Computed values

In2O3 (R-3) by GGA-PBEsol → atomic volume 13.5 Å³/atom [observed: In2O3 (R-3c): volume = 12.61 Å³/atom (diffraction)]
NiVSi (F-43m) by GGA-PBEsol → atomic volume 13.3 Å³/atom
B1 YS by GGA-PBE → atomic volume 21.1 Å³/atom [observed: volume = 20.65 Å³/atom (diffraction)]
MoTiN2 (P3m1) by r²SCAN → atomic volume 11.9 Å³/atom
AlGa2P3 (I-4m2) by GGA-PBE → atomic volume 20.9 Å³/atom
alpha-Si3N4 (P31c), -3% biaxial strain in the (0001) plane by GFN1-xTB (tight binding) → atomic volume 11.0 Å³/atom [observed: unstrained Si3N4 (P31c): volume = 10.49 Å³/atom (diffraction)]
ScAlGa2O6 (R3) by GGA-PBEsol → atomic volume 9.9 Å³/atom
Al10WTa (P312), +1.2% uniaxial strain along [11-20] by GGA-PBE → atomic volume 16.0 Å³/atom
Ag2KCl3 (Immm) by r²SCAN → atomic volume 24.1 Å³/atom
ordered CdS0.5Se0.5 (P3m1), -4.5% biaxial strain in the (0001) plane by Stillinger-Weber (force field) → atomic volume 24.5 Å³/atom
Cs2KAgF6 (Fm-3m) by GGA-PBEsol → atomic volume 19.2 Å³/atom [observed: volume = 19.31 Å³/atom (diffraction)]
TaTiSr2O6 (P4/mmm) by PET-OMat-S (machine-learned potential) → atomic volume 13.0 Å³/atom
NbTiSi4 (F222), -1.5% uniaxial strain along [001] by SevenNet-l3i5 (machine-learned potential) → atomic volume 14.4 Å³/atom
Ru3VZr2Si3 (Amm2), +2.4% biaxial strain in the (001) plane by GGA-PBE → atomic volume 15.7 Å³/atom
ordered SrHf0.5Ti0.5O3 (Amm2), -0.8% biaxial strain in the (010) plane by GGA-PBEsol → atomic volume 12.8 Å³/atom
MgZnO2 (P3m1) by GGA-PBEsol → atomic volume 11.8 Å³/atom
GaIn2Sb3 (Imm2), +1.2% uniaxial strain along [100] by AM05 → atomic volume 33.0 Å³/atom
NbW2Hf2N5 (Cm) by PET-OMat-S (machine-learned potential) → atomic volume 11.1 Å³/atom
GaAl2As3 (Cmcm), at 6 GPa by MS2 → atomic volume 20.5 Å³/atom
Zn3LiB (P6/mmm), at 3 GPa by MACE-MPA-0 (machine-learned potential) → atomic volume 13.6 Å³/atom
Ti2NbHf2C5 (R3m) by r²SCAN → atomic volume 11.3 Å³/atom
MnO (R-3m), -1% uniaxial strain along [11-20] by rigid-ion Morse (force field) → atomic volume 10.9 Å³/atom [observed: unstrained MnO (Fm-3m): volume = 10.96 Å³/atom (diffraction)]
MgO (P4/mmm) by rev-vdW-DF2 → atomic volume 16.1 Å³/atom [observed: MgO (Fm-3m): volume = 9.34 Å³/atom (300 K, diffraction)]
β-Ti by GGA-PBE → atomic volume 17.3 Å³/atom [observed: volume = 17.68 Å³/atom (298 K, diffraction)]
ZrSi (Cmmm) by GGA-PBEsol → atomic volume 17.5 Å³/atom [observed: ZrSi (Cmcm): volume = 17.49 Å³/atom (diffraction)]
W3MoSe8 (Pmm2), +3.6% uniaxial strain along [010] by PET-OMat-S+D3(BJ) (machine-learned potential) → atomic volume 20.6 Å³/atom
Zr2TaN3 (I4/mmm), +1.5% uniaxial strain along [100] by r²SCAN → atomic volume 11.6 Å³/atom
GaAlInP3 (Cm) by GGA-PBE → atomic volume 22.6 Å³/atom
NbN (I41md) by CHGNet 0.3.0 (machine-learned potential) → atomic volume 11.1 Å³/atom [observed: NbN (Fm-3m): volume = 10.52 Å³/atom (diffraction)]
SnCSi2O8 (Immm) by MACE-MPA-0 (machine-learned potential) → atomic volume 9.2 Å³/atom
NbZr2Hf2N5 (I4/mmm), +2% biaxial strain in the (110) plane by r²SCAN → atomic volume 12.0 Å³/atom
Sr4AlSbO8 (C2/m) by GGA-PBE → atomic volume 14.0 Å³/atom